Computed values

Q: What does LDA give for CoAg [R-3m, rhombohedral] (spins alternating (0001) planes)?
A: The average DOS within approximately ±0.4 eV of the Fermi level is 1.310 states/eV per atom and the maximum spin magnetic moment on a single atom is 1.648 μB.

Task: estimate the OFR2 result for Nb2Co3Mo [R-3m, rhombohedral].
Answer: average DOS within approximately ±0.2 eV of the Fermi level 1.129 states/eV per atom

Q: What does rVV10 give for SiAs [R3m]?
A: The polycrystalline shear modulus in the Voigt-Reuss-Hill approximation is 24.34 GPa, the E_Hill is 60.19 GPa, the C11 is 134.6 GPa, the C12 is 29.49 GPa and the C13 is 12.89 GPa.

Q: What does r²SCAN give for K2BaMnV2O8 [P-3m1, trigonal] (+2% biaxial strain in the (11-20) plane) (remark: doubtful)?
A: The hole effective mass mh* harmonically averaged over directions is 8.257 mₑ.

Q: What does rev-vdW-DF2 give for PdGeTe4 [P2/m, monoclinic]?
A: The average volume per atom is 26.7 Å3/atom.

Q: What does r²SCAN give for SnSi4O9 [C2] (at 4.5 GPa)?
A: The average volume per atom is 10.8 Å3/atom.

Q: What does AM05 give for BaSrCa2P2O [I4mm, tetragonal]?
A: The calculated band gap is 0.76 eV.

Task: estimate the LDA result for ZrTiO4 [Pmmm, orthorhombic] (-1.2% uniaxial strain along [010]).
Answer: calculated band gap 1.77 eV
As measured, unstrained ZrTiO4 (alloy, Pbcn) has a band gap of 3.65 eV (diffuse reflectance at room temperature).

Q: What does HSE06 give for 3R-LaCuO2 (-3% biaxial strain in the (11-20) plane)?
A: The effective mass of electrons is 0.62 mₑ.

Q: What does OFR2 give for Ta3Tl2S6 [R32]?
A: The average DOS within approximately ±0.4 eV of the Fermi level is 0.277 states/eV per atom.

Q: What does HSE06+D3 give for C4H4N8O2 [P21/c, monoclinic]?
A: The average volume per atom is 10.1 Å3/atom.
In the lab, it shows a volume of 10.03 Å³/atom (153 K, diffraction).

Q: What does HSE06 give for Sn3HfSSe7 [Cm, monoclinic] (+0.5% uniaxial strain along [010])?
A: The calculated band gap is 0.56 eV.

Q: What does MACE-MPA-0 (machine-learned potential) give for CeNi [Pm-3m]?
A: The average volume per atom is 19.7 Å3/atom.

Q: What does PET-OMAD-S (machine-learned potential) give for Sr2Mg2SiGa [P21/m, monoclinic]?
A: The polycrystalline shear modulus in the Voigt-Reuss-Hill approximation is 25.05 GPa, the E_Hill is 60.82 GPa, the ν (Hill average) is 0.214, the longitudinal acoustic velocity (polycrystalline average) is 4.489 km/s, the aggregate shear-wave velocity VS is 2.707 km/s and the Debye temperature from elastic constants is 300.6 K.

Task: estimate the PBEsol result for CoCuInSb [P2/m, monoclinic] (on the lattice of CoAuInSb).
Answer: average DOS within approximately ±0.2 eV of the Fermi level 0.658 states/eV per atom

Q: What does PBEsol give for BaSrHgSn [F-43m, cubic]?
A: The average volume per atom is 33.6 Å3/atom.

Q: What does MGGAC give for Na2CdSiSe4 [I-42m, tetragonal]?
A: The calculated minimum vertical band gap is 2.835 eV.

Q: What does BEEF-vdW give for Y4PdAl3 [Pmm2]?
A: The average DOS within approximately ±0.2 eV of the Fermi level is 0.892 states/eV per atom.

Task: estimate the r²SCAN result for K2N2Cl [C2/m, monoclinic] (+2.25% uniaxial strain along [100]).
Answer: average volume per atom 23.6 Å3/atom

Task: estimate the SCAN+rVV10 result for C2N4O4S3 [C2/c, monoclinic] (at 1.5 GPa).
Answer: hole effective mass mh* harmonically averaged over directions 2.423 mₑ

Q: What does PBEsol give for BaAg2IrF8 [P2/m]?
A: The average volume per atom is 15.4 Å3/atom.

Task: estimate the PET-OMAD-S+D3(BJ) (machine-learned potential) result for SbAs3Se6 [P21/m, monoclinic].
Answer: average volume per atom 22.6 Å3/atom

Task: estimate the PET-MAD-S 1.6 (machine-learned potential) result for Mg3Zn3S4Se2 [P3m1, trigonal].
Answer: E_form -1.26 eV atom⁻¹

Q: What does rev-vdW-DF2 give for Ge3SeTe2 [P3m1, trigonal] (remark: without LO-TO splitting)?
A: The highest-frequency Γ mode without LO–TO splitting is 182 cm-1.